Compound	Symmetry	System	Method	Result	experimental value
Na4AgCl5	Immm, orthorhombic	-1.5% uniaxial strain along [010], other dimensions held	DFT (PBE)	electron effective mass m* 0.45 m₀	-
Tm2Co12As7	P-6, hexagonal	-	DFT (PBE)	unit-cell parameter a 9.340 Å; c lattice constant 3.704 Å	-
ordered Mo0.5W0.5FeGa2Ge2	I-42m, tetragonal	-	DFT (PBE)	density of electronic states g(E) within roughly 0.4 eV on either side of the Fermi level 0.546 states/eV per atom; spin polarisation near the Fermi level -23.68 %; maximum atom-resolved spin moment 1.704 Bohr magnetons	-
WMo2	P-3m1, trigonal	-	DFT-LDA	density of electronic states g(E) within roughly 0.2 eV on either side of the Fermi level 0.563 states/eV per atom; Fermi velocity averaged over the Fermi surface 7.606 10⁵ m/s	-
magnesium telluride	F-43m, cubic	-	CHGNet 0.3.0 (machine-learned potential)	longitudinal sound velocity vl (polycrystalline) 4.198 km/s; polycrystalline shear wave velocity 1.219 km/s; Debye temperature from elastic wave velocities 127.1 K	-
Sr2TiRuO6	I4/m, tetragonal	+2.4% biaxial strain in the (001) plane, other dimensions held	DFT (PBE)	density of electronic states g(E) within roughly 0.2 eV on either side of the Fermi level 0.253 states/eV per atom; spin polarisation near the Fermi level -83.71 %; maximum atom-resolved spin moment 1.378 Bohr magnetons; strain energy 15.26 meV atom⁻¹; average in-plane normal stress (+ tensile, − compressive) 8.221 GPa	-
Ru3Pd2Ge2Si3	Cmmm, orthorhombic	-	DFT (PBEsol)	unit-cell parameter a 4.224 Å; lattice constant b 21.31 Å; c lattice constant 2.972 Å; D_calc 9.254 g cm⁻³; average nearest-neighbor distance ⟨dNN⟩ 2.565 Å	-
ordered Ba0.5Sr0.5PbO3	Imm2, orthorhombic	-	DFT (PBEsol)	atomic volume 15.3 A^3/atom	-
CdHg3S3Se	Amm2	-	DFT (r2SCAN)	atomic volume 26.7 A^3/atom	-
alpha-pentatantalum trisilicide	-	-	DFT (PBEsol)	atomic volume 15.6 A^3/atom	volume 15.44 Å³/atom (diffraction)
CaNiSi2O6	C2/c	+1% uniaxial strain along [001]	DFT (PBE)	first-shell Si bond distance (max.) 1.701 Å; average lateral strain -0.210 %	-
Co2Pt2TiGe	P-6m2, hexagonal	-	MACE-MPA-0 (machine-learned potential)	atomic volume 14.2 A^3/atom	-
TaMoRe2	P2/m, monoclinic	-	DFT (PBE)	E_form -0.05 eV/atom	-
PbSi3Ge4	Amm2, orthorhombic	-	SevenNet-0 (machine-learned potential)	atomic volume 24.6 A^3/atom	-
Ti6ZnSn	P-6m2, hexagonal	-1% biaxial strain in the (11-20) plane	DFT (PBEsol)	strain energy 2.379 meV atom⁻¹; average in-plane normal stress (+ tensile, − compressive) -2.021 GPa	-
TiGe	F-43m	on the lattice of SnGe	DFT (PBE)	calculated band gap Eg 0.36 eV	-
HfZr3Ti2N6	Amm2, orthorhombic	+3% biaxial strain in the (001) plane, other dimensions held	DFT (r2SCAN)	density of electronic states g(E) within roughly 0.4 eV on either side of the Fermi level 0.391 states/eV per atom; strain energy 38.46 meV atom⁻¹; average in-plane normal stress (+ tensile, − compressive) 17.24 GPa	-
HfAlTaN3	P3m1, trigonal	-	PET-OMat-S (machine-learned potential)	atomic volume 10.4 A^3/atom	-
ditantalum pentoxide	Pmmn, orthorhombic	-0.5% biaxial strain in the (010) plane	DFT (PBE)	electron effective mass m* 0.44 m₀	-
Sb2CO5	Imm2, orthorhombic	at 1.5 GPa	PBE+D3(BJ)	calculated band gap Eg 1.08 eV	-
In4N3Sb	Pmm2, orthorhombic	-	r2SCAN+D3(BJ)	calculated band gap Eg 0.00 eV	-
Ti2WAl5	Pmm2	-2% biaxial strain in the (001) plane	PET-OMat-S (machine-learned potential)	atomic volume 15.4 A^3/atom	-
ordered Sn0.125Si0.375Ge0.5	R3m, rhombohedral	-1.2% biaxial strain in the (10-10) plane	DFT (PBEsol)	atomic volume 23.1 A^3/atom	-
ordered Sn0.5Ge0.5Se2	P21/c, monoclinic	+1.6% uniaxial strain along [010]	DFT-LDA	strain energy 0.198 meV atom⁻¹; σ_uniaxial (tensile > 0) 0.252 GPa	-